{"compound": "zinc blende ZnO", "method": "optB86b-vdW", "calculated smallest direct gap [eV]": 0.669, "experiment": "band gap = 3.27 eV (zinc blende)"}
{"compound": "BiLi2NaI6", "space_group": "#146", "method": "HSE", "calculated smallest direct gap [eV]": 3.509}
{"compound": "ZnHgCdMg2S5", "space_group": "#8", "method": "HISS+SOC", "calculated smallest direct gap [eV]": 3.052}
{"compound": "MgHfF6", "space_group": "Fm-3m", "method": "HSE", "calculated smallest direct gap [eV]": 9.731}
{"compound": "CdCa2O3", "space_group": "#164", "system": "using the Sr2CdO3 cell parameters", "method": "HSE", "calculated smallest direct gap [eV]": 3.236}
{"compound": "Ti6SeO5", "space_group": "#189", "method": "GFN1-xTB (tight binding)", "remark": "doubtful: the gap is so narrow that the bands may be crossed or inverted", "calculated smallest direct gap [eV]": 0.048}
{"compound": "GaZn2AgSe4", "space_group": "#121", "method": "HSE", "calculated smallest direct gap [eV]": 1.835}
{"compound": "KBrF2", "space_group": "#194", "method": "PBE0-1/3+SOC", "calculated smallest direct gap [eV]": 5.801, "elastic constant C11 [GPa]": 23.44, "elastic constant C12 [GPa]": 10.68, "elastic constant C13 [GPa]": 14.63, "elastic constant C33 [GPa]": 35.01, "elastic constant C44 [GPa]": -0.27}
{"compound": "In2IClBr4", "space_group": "#1", "method": "evGW0@PBEsol", "calculated smallest direct gap [eV]": 4.214}
{"compound": "MoTe2", "space_group": "#187", "method": "rev-vdW-DF2", "calculated smallest direct gap [eV]": 1.073, "experiment": "MoTe2 (P63/mmc): smallest direct gap = 1.06 eV (spectroscopic ellipsometry)"}
{"compound": "BiHAt2", "space_group": "#194", "method": "HSE06+D3(BJ)", "calculated smallest direct gap [eV]": 1.421}
{"compound": "N", "space_group": "Cmcm", "method": "B1WC", "calculated smallest direct gap [eV]": 9.215, "experiment": "N2 (Pa-3): optical gap = 8.5 eV (film, 6 K, VUV absorption)"}
{"compound": "Au2SrGeS2Se2", "space_group": "#5", "system": "using the SrAg2GeS2Se2 cell parameters", "method": "HSE", "calculated smallest direct gap [eV]": 0.796}
{"compound": "CuRbC2", "space_group": "#123", "method": "HSE", "calculated smallest direct gap [eV]": 3.303}
{"compound": "cubic inverse perovskite Ca3GeO", "system": "+1.5% [001] uniaxial strain", "method": "HSE", "calculated smallest direct gap [eV]": 0.424, "energy relative to the unstrained cell [meV/atom]": 1.789, "uniaxial stress, positive in tension [GPa]": 1.791, "experiment": "unstrained Ca3GeO (Imma): band gap = 0.8 eV (powder, diffuse reflectance)"}
{"compound": "GaLuRb2Br6", "space_group": "#148", "method": "GGA-PBEsol", "calculated smallest direct gap [eV]": 3.091}